Calculated properties

AlGa2P2Sb (space group #156), on the lattice of Ga2AlAs2Sb / DFT-HSE06 / theoretical bandgap 0.49 eV
fluorite hafnia / WC / theoretical bandgap 3.85 eV [lab value: HfO2 (phase not stated): band gap = 5.6 eV]
ordered W0.75Mo0.25S1.5Se0.5 (space group #44), +1% biaxial strain in the (010) plane / GFN1-xTB (tight binding) / theoretical bandgap 0.94 eV
ordered Sc0.6Al0.4N (space group #166), -1% biaxial strain in the (11-20) plane / DFT-PBE / theoretical bandgap 0.26 eV
ordered Sn0.25Ge0.25Si0.5O2 (space group #35), +2.4% uniaxial strain along [100] / HSE06@PBE / theoretical bandgap 4.21 eV
Ge2Si (space group #156), -1.5% uniaxial strain along [11-20] / HSE06@PBE / theoretical bandgap 0.82 eV
ordered In0.4Al0.6Sb (space group #160) / r2SCAN+D3(BJ) / theoretical bandgap 1.09 eV
Ge4HfNb3 (space group #59), on the lattice of HfNb3Si4 / DFT-PBEsol / theoretical bandgap 0.00 eV
PtSe, 2D form / DFT-PBEsol / theoretical bandgap 0.00 eV
CaCu2Se4Sn (space group #121) / DFT-HSE06 / theoretical bandgap 1.40 eV
HfTiO4 (space group Pmn21) / DFT-PBE / theoretical bandgap 2.15 eV [lab value: HfTiO4 (orthorhombic, Pbcn): optical gap = 3.42 eV (nanostructure, nanocrystalline sputtered film, allowed indirect transition, optical transmission)]
ordered Mg0.25Zn0.75O (space group #156), -2.4% biaxial strain in the (11-20) plane / DFT-PBEsol / theoretical bandgap 1.00 eV [lab value: Mg0.25Zn0.75O (alloy, P63mc): band gap = 3.83 eV (film, optical absorption)]
Mo3S8Ti (space group #187), -3% biaxial strain in the (0001) plane / DFT-PBE / theoretical bandgap 0.00 eV
CdF2 (space group Pnnm) / HSEsol / theoretical bandgap 4.79 eV [lab value: CdF2 (Fm-3m): band gap = 7.8 eV (an indirect gap, at an unstated temperature)]
ordered TiPtGe0.5Si0.5 (space group #160), +2% biaxial strain in the (11-20) plane, other dimensions held / PBE0 / theoretical bandgap 2.23 eV
Mg3SeTe2 (space group #156), -1% biaxial strain in the (0001) plane / GW (G0W0@PBE) / theoretical bandgap 3.06 eV
SnSiO4 (space group P21) / HSE06@PBE / theoretical bandgap 4.28 eV
beta-GaHO2, +1% biaxial strain in the (001) plane / optB88-vdW / theoretical bandgap 3.17 eV [lab value: GaHO2 (Pnma): band gap = 4.9 eV (nanostructure, UV-vis absorption)]
GeMnNiRh (space group #216) / revTPSS / theoretical bandgap 0.00 eV
WMoS2Te2 (space group P-6m2), -4.5% uniaxial strain along [1-100] / rVV10 / theoretical bandgap 0.00 eV
GaN4Y3 (space group #156) / HSE06@PBE / theoretical bandgap 1.74 eV
Al4P3As (space group Pm) / WC / theoretical bandgap 1.32 eV
ilmenite-type MnNiO3, +0.8% biaxial strain in the (0001) plane / DFT-PBEsol / theoretical bandgap 0.76 eV [lab value: MnNiO3 (rhombohedral, R-3): band gap = 2.2 eV (nanostructure, UV-visible absorption)]
LuO7Si2Y (space group #5) / HSE03 / theoretical bandgap 6.31 eV
ordered Ga0.5Al0.5N (space group #156), P3m1 order with 50% unlike pairs / RPBE+D3 / theoretical bandgap 2.81 eV
Ga5Te3S2 (space group I4/mmm) / PBE+D3(BJ) / theoretical bandgap 0.00 eV
yttrium tantalate (space group #119) / HSE06@PBE / theoretical bandgap 4.39 eV [lab value: YTaO4 (phase not stated): optical gap = 5.2 eV (luminescence excitation spectrum)]
ordered Hf1.5Zr1.5O (space group #5), +2% biaxial strain in the (001) plane / DFT-PBEsol / theoretical bandgap 0.00 eV
Cd4S3Se (space group P-43m), +2% uniaxial strain along [110] / WC / theoretical bandgap 0.64 eV
GeO7SiY2 (space group #6), +2% biaxial strain in the (001) plane / HSE06@PBE / theoretical bandgap 5.88 eV
PdTe2 (space group P-3m1), on the lattice of NiTe2 / DFT (LDA) / theoretical bandgap 0.00 eV [lab value: unstrained PdTe2 (C6, P-3m1): band gap = 0 eV (a metal, no gap)]
Co7Mo3Nb3 (space group #160), +2% uniaxial strain along [0001] / DFT-PBEsol / theoretical bandgap 0.00 eV